[PET-OMAD-S (machine-learned potential)] Sc4GaAl3N8 in Pm: shear modulus (Hill average) = 151.0 GPa, Young's modulus (Hill average) = 366.8 GPa, Poisson's ratio (Hill average) = 0.214, longitudinal speed of sound in a polycrystal = 9.492 km/s, transverse speed of sound in a polycrystal = 5.723 km/s, elastic Debye temperature = 875.6 K
[DFT-PBEsol] Ba2TaSnO6 in P4/mmm, no. 123: density of states within about 0.2 eV of the Fermi level = 0.067 states/eV per atom
[PET-OMAD-S (machine-learned potential)] ordered Ta0.25Nb0.75N in P-6m2, no. 187, +1.5% biaxial strain in (0001), no Poisson relaxation: energy relative to the unstrained cell = 9.991 meV/atom, mean in-plane stress, positive in tension = 9.655 GPa
[DFT (r2SCAN)] ordered Ba0.5Sr0.5Sn0.75Si1.25 in Cm, no. 8, -1% isotropic strain within the (001) plane: lattice constant a = 12.98 Å, lattice constant b = 4.220 Å, lattice constant c = 13.25 Å, density = 4.667 g/cm³, mean distance to the nearest neighbour = 2.765 Å, shortest distance from Ba to its first shell of neighbours = 3.142 Å
[DFT-PBE] Al3AsSb2 in I-4m2: hole mass (harmonic mean over directions) = 0.174 m_e
[DFT-PBEsol] Al3As2Sb in Cm, no. 8, +1% isotropic strain within the (001) plane: energy relative to the unstrained cell = 1.676 meV/atom, mean in-plane stress, positive in tension = 1.097 GPa
[CHGNet 0.3.0 (machine-learned potential)] Mg5Zn2O7 in R-3m, no. 166, [11-20] axis strained uniaxially by -2.25%: volume = 9.7 Å³/atom
[EAM (force field)] L10 PtPd in P4/mmm, no. 123, +1.5% isotropic strain within the (001) plane: energy relative to the unstrained cell = 4.082 meV/atom, mean in-plane stress, positive in tension = 2.847 GPa
[WC] Al in Fm-3m, no. 225: bulk modulus = 85 GPa; vs lab value: bulk modulus 72 GPa (298 K)
[DFT (r2SCAN)] CsHgBr3 in Pm-3m, -3% uniaxial strain along [111], other dimensions held: mean distance to the nearest neighbour = 2.999 Å, shortest distance from Hg to its first shell of neighbours = 2.777 Å, longest distance from Hg to its first shell of neighbours = 2.777 Å
[DFT-PBEsol] TiN in P63/mmc, +1% uniaxial strain along [11-20]: lattice constant c = 10.48 Å, density = 5.319 g/cm³, mean distance to the nearest neighbour = 2.118 Å, shortest distance from N to its first shell of neighbours = 2.106 Å, longest distance from N to its first shell of neighbours = 2.161 Å, mean transverse strain = -0.185 %; vs lab value: unstrained TiN (face-centred cubic, Fm-3m): density 5.4 g/cm³ (298 K)
[PET-OMAD-S (machine-learned potential)] ordered Cd0.5Zn0.5Se in R-3m, no. 166: volume = 20.3 Å³/atom
[PBE+D3(BJ)] CdI2-type PtSe2: lattice constant a = 3.772 Å, lattice constant c = 4.818 Å, density = 9.877 g/cm³, mean distance to the nearest neighbour = 2.526 Å, shortest distance from Se to its first shell of neighbours = 2.526 Å, longest distance from Se to its first shell of neighbours = 2.526 Å; vs lab value: a = 3.728, c = 5.081 Å (1T), density 9.53 g/cm³
[WC] NbWSi in P-62m, no. 189: bulk modulus = 244 GPa
[PBE+D3(BJ)] Hf2S3Se in P3m1: formation energy = -1.60 eV/atom
[DFT-PBE] Al2Cu in P-3m1, +2.4% biaxial strain in the (0001) plane, other dimensions held: density of states within about 0.2 eV of the Fermi level = 0.247 states/eV per atom, mean Fermi velocity = 10.05 10⁵ m/s, mean in-plane stress, positive in tension = 4.534 GPa